First-principles data

We ran DFT (PBE) on MgCoAu (Amm2, no. 38) (at 10 GPa) and found that its unit-cell parameter a is 4.249 Å, its cell length b is 8.344 Å, its length of lattice vector c is 4.893 Å, its theoretical density is 10.73 g cm⁻³, its average nearest-neighbor distance ⟨dNN⟩ is 2.561 Å and its shortest Mg–neighbor distance in the first coordination shell is 2.612 Å.
When IrOTe (P3m1) is calculated with DFT (PBEsol), the electronic DOS in a window of about ±0.2 eV centered on the Fermi energy is 1.072 states/eV per atom and the Fermi velocity averaged over the Fermi surface is 2.272 10⁵ m/s.
We ran DFT (PBEsol) on B12GeC2 (Cm, no. 8) (+2.4% uniaxial strain along [001], other dimensions held) and found that its ΔE vs. the undeformed cell is 6.937 meV/atom and its longitudinal stress in uniaxial tension (+) or compression (−) is 11.99 GPa.
When Nb2PbS (Imm2, no. 44) is calculated with revTPSS (remark: doubtful: it includes the strain energy of another functional's geometry), the ΔHf is -0.24 eV/atom.
We ran EAM (force field) on C15 ZrFe2 (-0.75% uniaxial strain along [110]) and found that its average volume per atom is 13.6 Å^3/atom. Experiment gives unstrained ZrFe2 (Fd-3m) a volume of 14.83 Å³/atom (diffraction).
When polar orthorhombic ZrO2 (-1.2% uniaxial strain along [001]) is calculated with DFT (PBEsol), the average volume per atom is 11.2 Å^3/atom. As measured, unstrained ZrO2 (Pca21) has a volume of 11.28 Å³/atom (diffraction).
We ran SCAN on MnFePtNi (Pmmm, no. 47) and found that its electronic DOS in a window of about ±0.2 eV centered on the Fermi energy is 0.541 states/eV per atom, its Fermi velocity averaged over the Fermi surface is 4.622 10⁵ m/s, its spin polarization near the Fermi level is -31.78 % and its maximum spin magnetic moment on a single atom is 3.824 μ_B.
We ran PBEsol+U on Hf2ZrVO8 (Cmmm, no. 65) (-2.4% biaxial strain in the (001) plane) and found that its maximum spin magnetic moment on a single atom is 0.977 μ_B.
We ran PET-OMat-S (machine-learned potential) on Zr2PtNi (P4/mmm, no. 123) and found that its minimum optical phonon frequency ω_min at the Γ point (imaginary modes negative) is 60.42 1/cm.
When SnSi3Ge4 (P-4m2) (-1.6% uniaxial strain along [001]) is calculated with HSE06@PBE (remark: doubtful: the step to a band edge, which was taken from another method's bands, may not hold here), the calculated bandgap is 0.71 eV.
When LaAgTa2O7 (I-4m2, no. 119) (+2% uniaxial strain along [110], other dimensions held) is calculated with DFT (PBEsol), the calculated bandgap is 1.37 eV.
We ran r2SCAN meta-GGA on a sheet of BSb and found that its minimum optical phonon frequency ω_min at the Γ point (imaginary modes negative) is 92.35 1/cm.